Crystal & Space group & Functional & Remark & Result & observed \\
\hline
EuTiO$_{3}$ (europium titanium oxide) & Pm$\bar{3}$m & LAK & in its own antiferromagnetic order & net magnetic moment 0.00 μB per atom & EuTiO3 (perovskite, slightly tetragonal at low temperature, I4/mcm): saturation moment per atom 1.346 μB (powder, SQUID magnetometry) \\
spinel mercury thiochromite & - & r2SCAN+rVV10 & - & formation energy -0.86 eV per atom & - \\